Simulation summary

Compound & Symmetry & System & Functional & Remark & Result & lab value \\
\hline
monoclinic Fe₂Ir₅Ni₂ & C2/m & - & PET-OMat-S (machine-learned potential) & not the ground state & minimum optical phonon frequency ω_min at the Γ point (imaginary modes negative) 92.14 1/cm & - \\
hexagonal TiSiO₄ & P6₃mc & neutral missing Ti atom, 36-atom cell & r2SCAN & - & average displacement of first-nearest-neighbor atoms away from the defect site 0.012 Å; maximum change in position of a host atom 0.085 Å & - \\
orthorhombic ZrIrAlGa & Cmc2₁ & - & r2SCAN & - & calculated energy gap 0.00 eV & - \\
monoclinic VTaC₂ & C2/m & - & vdW-DF & doubtful: it includes the strain energy of another functional's geometry & heat of formation -0.60 eV per atom & - \\
ceria (CeO₂) & - & substitutional Nb impurity at the Ce site, 1 in 8 & r2SCAN & - & M_tot per cell 1.001 Bohr magnetons; largest local magnetic moment (spin contribution) 0.166 Bohr magnetons & - \\
triclinic CoIr₃Sb₄P₄ & P1 & - & AK13 & - & calculated energy gap 0.73 eV & - \\
trigonal Ca₆S₂OCl₆ & P3̄1m & - & HSE06+D3 & - & mean atomic volume 24.7 Å^3/atom & - \\
monoclinic NbW₂S₄Te₂ & Cm & two-dimensional (2D) nanosheet, 1 layer & r2SCAN & doubtful: it includes the strain energy of another functional's geometry & heat of formation -0.72 eV per atom & - \\
rhombohedral IrCo₂Pt (101̄0) surface & R3̄m & 7.6 Å film & PBEsol & - & net magnetic moment μ 1.04 Bohr magnetons per atom & - \\
niggliite (PtSn) & - & substitutional Fe impurity at the Pt site, 1 in 16 & AM05 & doubtful & M_tot per cell 1.858 Bohr magnetons & - \\
tetragonal ZrCoCu₂ (100) surface & I4/mmm & 7.2 Å film & r2SCAN & doubtful: the cells may be in different spin or electronic states, so their differences needn't come from the stated change & surface formation energy 2.18 J/m^2 & - \\
HfTe2 & P-3m1 & neutral Te vacancy, under -2.4% of biaxial strain in the (0001) plane, 27-atom cell & rev-vdW-DF2 & doubtful & electronic DOS in a window of about ±0.4 eV centered on the Fermi energy 0.449 states/eV per atom & - \\
tetragonal Nb₂VSi₂ (100) surface & P4/mbm & 13.0 Å film & rev-vdW-DF2 & - & electronic DOS in a window of about ±0.2 eV centered on the Fermi energy 0.737 states/eV per atom & - \\
PtV₂Te₆ & - & substitutional Cl impurity at the Te site (next to 1 Pt and 2 V) in a sheet, 1 in 18 & PBEsol & - & electronic DOS in a window of about ±0.4 eV centered on the Fermi energy 0.575 states/eV per atom; spin polarisation near the Fermi level -11.83 %; M_tot per cell 4.691 Bohr magnetons; largest local magnetic moment (spin contribution) 1.278 Bohr magnetons & - \\
tetragonal Nb₂Ge & I4/mcm & neutral interstitial N, 24-atom cell & rev-vdW-DF2 & - & electronic DOS in a window of about ±0.4 eV centered on the Fermi energy 0.667 states/eV per atom & - \\
orthorhombic HfTi₂AlN (110) surface & Cmcm & 8.9 Å film & r2SCAN+SOC & - & calculated energy gap 0.00 eV & - \\
FeMoO4 & F-43m & - & OFR2 & - & electronic DOS in a window of about ±0.4 eV centered on the Fermi energy 0.367 states/eV per atom; spin polarisation near the Fermi level -100 %; largest local magnetic moment (spin contribution) 3.506 Bohr magnetons & - \\
BiSeI & Pnma & - & r2SCAN & - & mean atomic volume 35.1 Å^3/atom & volume 32.34 Å³/atom (293 K, diffraction) \\
K2NiF4-type Ba₂ZrO₄ & - & substitutional Ca impurity at the Zr site, 1 in 5 & SevenNet-l3i5 (machine-learned potential) & - & substitution energy 5.71 eV & - \\
rhombohedral Hf₇TiC₈ & R3̄m & - & SG4 & - & electronic DOS in a window of about ±0.4 eV centered on the Fermi energy 0.154 states/eV per atom & - \\
SnTeS4 & Pmn21 & sheet, 4 layers & r2SCAN+D3(BJ) & - & energy of cleavage 0.31 J/m^2 & - \\
Zr3C & R-3m & (11-20) surface, 4.9 Å film & PBEsol & - & E_vac − E_F 3.27 eV & - \\
monoclinic NaScAs₂O₇ & C2 & - & HSE06 & - & a-axis lattice constant 6.977 Å; b lattice parameter 8.789 Å; c-axis length 4.848 Å; density ρ 3.768 g/cc; nearest-neighbor distance averaged over all atoms 1.770 Å; interaxial angle β in the conventional cell 102.1 ° & a = 6.959, b = 8.712, c = 4.817 Å (single crystal, 293 K, single-crystal X-ray diffraction, on the paper's own axes) \\
monoclinic HfZrV₂S₈ & C2/m & two-dimensional (2D) nanosheet, 2 layers & HSE06+D3(BJ) & doubtful: the cells may differ in a second way, such as a distortion that only some of them made, so their differences needn't come from the stated change & calculated energy gap 0.96 eV & - \\